compound; space group; case; functional; remark; result; observed
tetragonal YRu2Si2; #139; -; DFT (PBEsol); without LO-TO splitting; ω_max(Γ) 401 cm-1; -
orthorhombic Ni4GeSi; #26; -; DFT (PBEsol); -; "unit-cell edge length a 3.742 Å; unit-cell edge length b 7.108 Å; c 4.984 Å; mass density 8.404 g/cm³; avg. NN distance r_NN 2.319 Å; shortest Si–neighbor distance in the first coordination shell 2.279 Å"; -
cubic SnOSe; #198; -; SevenNet-l3i5 (machine-learned potential); without LO-TO splitting; ω_max(Γ) 364 cm-1; -
orthorhombic PbSi3C2Ge2; #35; under uniaxial strain of -1% in the [001] direction; r2SCAN meta-GGA; -; "unit-cell edge length a 6.364 Å; unit-cell edge length b 7.929 Å; c 5.318 Å; mass density 5.702 g/cm³; avg. NN distance r_NN 2.105 Å; shortest Pb–neighbor distance in the first coordination shell 2.499 Å"; -
trigonal Te; P3221; -; MACE-MPA-0 (machine-learned potential); doubtful: it relaxed to a cell whose proportions differ from the given one's by over 8%; "speed of sound (longitudinal, polycrystalline) 2.914 km s⁻¹; shear sound speed (polycrystalline) 1.242 km s⁻¹; elastic Debye temperature θ_D 130.8 K"; longitudinal speed of sound = 2610 m/s, transverse speed of sound = 1.41 km/s (polycrystal, 98% dense, ultrasonic pulse-echo), Debye temperature = 153 K (trigonal)
trigonal tin(IV) nitride; #159; -; DFT-LDA; doubtful; harmonic average of the effective mass of holes over crystal directions 1.453 m0; -
cubic perovskite BZO; -; [110] axis strained by -2.4%, remaining dimensions unchanged; DFT (PBEsol); -; "avg. NN distance r_NN 2.240 Å; shortest Zr–neighbor distance in the first coordination shell 2.070 Å; maximum distance from Zr to its first-shell neighbors 2.095 Å"; -
hexagonal ZrTi2; #191; -; SevenNet-0 (machine-learned potential); -; lowest zone-center optical phonon frequency (negative if imaginary) -57.64 cm-1; -